Calculated properties

At the DFT-HSE06 level, In1 Ru1 Sc1(110) surface (I4mm, #107) (9.5 Å slab) shows a calculated bandgap energy of 0.0 eV.

According to DFT-r2SCAN, Ni substituting for W in SrWO4 (C2/c) (1 in 4) has a calculated width of the largest electronic gap close to E$_{F}$ of 2.391 eV and a calculated occupied-unoccupied gap of 0.479 eV.

According to rVV10, a nanosheet of Cl4 O1 Os1 Tl1 (C2/m, #12) (2 ML) has a DOS within ~0.2 eV of E$_{F}$ of 0.574 states/eV per atom.

According to DFT-r2SCAN, Se1 Sn2 Te2 (R$\bar{3}$m, #166) has a DOS within ~0.2 eV of E$_{F}$ of 0.421 states/eV per atom.

According to WC, Ag1 Cu2 Zn3(110) surface (P4/mmm, #123) (6.0 Å slab) has a surface energy σ of 1.6 J/m².

According to PET-MAD-S 1.6 (machine-learned potential), Mo3 N4 Nb1 (P3m1, #156) has a bulk modulus B$_{0}$ of 262 GPa.

According to DFT-PBEsol, a (110) film of TiRuRhZn (about 9 Å thick, with Ag for the outermost Rh) has a workfunction of 4.8 eV.

At the MACE-MPA-0+D3(BJ) (machine-learned potential) level, Ga6Al4As5P3Sb2 (C2) shows an atomic volume of 23 Å³/atom.

According to mBEEF, a nanosheet of Br1 I1 Sc1 (P2$_{1}$/m, #11) (2 ML) (remark: doubtful: the cells may differ in a second way, such as a distortion that only some of them made, so their differences needn't come from the stated change) has a DOS within ~0.2 eV of E$_{F}$ of 0.751 states/eV per atom.

According to DFT-PBEsol, a Fe-on-Pt substitution in In5 Pt1 Zr1 (P4/mmm, #123) (on 1 of 4 sublattice sites) (remark: doubtful) has a M$_{tot}$ per cell of 0.328 μB.

According to DFT-r2SCAN, a Mn-on-Pt substitution (5-fold site) in Mo1 Pt2 Si3 (Pmc2$_{1}$, #26) (12.5% Mn-doped) has a DOS within ~0.4 eV of E$_{F}$ of 0.248 states/eV per atom, a spin polarization ratio near the Fermi energy of -16.76 %, a M$_{tot}$ per cell of 2.925 μB and a maximum atom-resolved spin moment of 2.988 μB.

According to DFT-PBEsol, Cr3 V4(010) surface (Cm, #8) (7.2 Å slab) has a surface energy σ of 3.4 J/m².

According to DFT-PBEsol, C4 Mo1 Ta2 W1(11$\bar{2}$0) surface (P3m1, #156) (4.4 Å slab) has a DOS within ~0.2 eV of E$_{F}$ of 0.596 states/eV per atom.

At the DFT-r2SCAN level, S4 V1 Zr1 (Pc, #7) shows a formation enthalpy of -1.3 eV per atom.

According to r2SCAN+rVV10, a neutral vacancy on the Ru sublattice in As1 O4 Ru1 (I4$_{1}$md, #109) (24-atom simulation cell, with respect to the elemental phases) (remark: doubtful: it includes the strain energy of another functional's geometry) has a formation enthalpy of 3.6 eV.

According to DFT-r2SCAN, a neutral vacancy on the Ta sublattice (next to 8 Ta) in Rh1 Ta5 (Cmmm, #65) (supercell of 36 atoms, under tantalum-rich conditions) has a formation enthalpy of 2.9 eV.

At the DFT-HSE06 level, Cu1 In3 Sr1 (I4mm, #107) shows a DOS within ~0.4 eV of E$_{F}$ of 0.346 states/eV per atom.

At the r2SCAN+D3(BJ) level, a Zr-on-Nb substitution in 2H-NbSe$_{2}$ (on 1 of 8 sublattice sites) (remark: doubtful: the cells may differ in a second way, such as a distortion that only some of them made, so their differences needn't come from the stated change) shows a substitution energy E$_{sub}$ of -1.0 eV.

At the AM05+U level, NiC4N6 (P42/mnm) shows a maximum atom-resolved spin moment of 1.744 μB. When NiC4N6 (Pnnm) is measured, the ordered moment is 2.21 μB (for Ni, neutron powder diffraction).

According to DFT-HSE06, the (110) surface of Ca5Pd4Ag (P4/mmm) (5.0 Å film) (remark: doubtful: it includes the strain energy of another functional's geometry) has a surface energy σ of 0.6 J/m².

At the DFT-HSE06 level, Co2 Fe8 Si1(100) surface (C2/m, #12) (13.7 Å slab) shows a workfunction of 4.1 eV.

According to MACE-MPA-0 (machine-learned potential), a neutral vacancy on the Al sublattice (next to 10 Al) in Al11 La1 Rh1 (P$\bar{1}$, #2) (26-atom simulation cell, with respect to the elemental phases) has a formation enthalpy of 0.3 eV.

At the DFT-HSE06 level, Co2 Ge1 Mn2 Si1 (P$\bar{6}$m2, #187) shows a net magnetization of 1.5 μB per atom.

At the DFT-PBEsol level, a neutral vacancy on the Pt sublattice in Al1 Cu3 Pt1 (R3m, #160) (35-atom simulation cell, with respect to the elemental phases) shows a formation enthalpy of 1.8 eV.

According to DFT-PBEsol, Pt1 Ru1(10$\bar{1}$1) surface (R$\bar{3}$m, #166) (7.0 Å slab) has a DOS within ~0.2 eV of E$_{F}$ of 1.205 states/eV per atom.

At the DFT (LDA) level, Al1 Cu1 Pt2(100) surface (I4/mmm, #139) (4.0 Å slab) shows a workfunction of 5.4 eV.

At the AM05 level, Li substituting for Na in NaO3Cl (P213) (1 in 8) shows a calculated width of the largest electronic gap close to E$_{F}$ of 5.687 eV and a calculated occupied-unoccupied gap of 5.687 eV.

According to LAK, Ge4 Si1 (C2/m, #12) (remark: doubtful: it includes the strain energy of another functional's geometry) has a formation enthalpy of 0.0 eV per atom.

At the DFT-HSE06 level, Al3 Ga2 In1 P6 (C2, #5) shows a calculated bandgap energy of 2.3 eV.

According to MS1, Cd1 Cu1 P4 Si2 (I$\bar{4}$, #82) has a formation enthalpy of -0.1 eV per atom.

According to PBEsol+D3(BJ), AuBO2 (C2/c) has a calculated bandgap energy of 1.7 eV.

At the SG4 level, Na substituting for Li (site 2 of 2) in Cs2Li3GaO4 (Ibam) (1 in 12) shows a substitution energy E$_{sub}$ of 1.2 eV.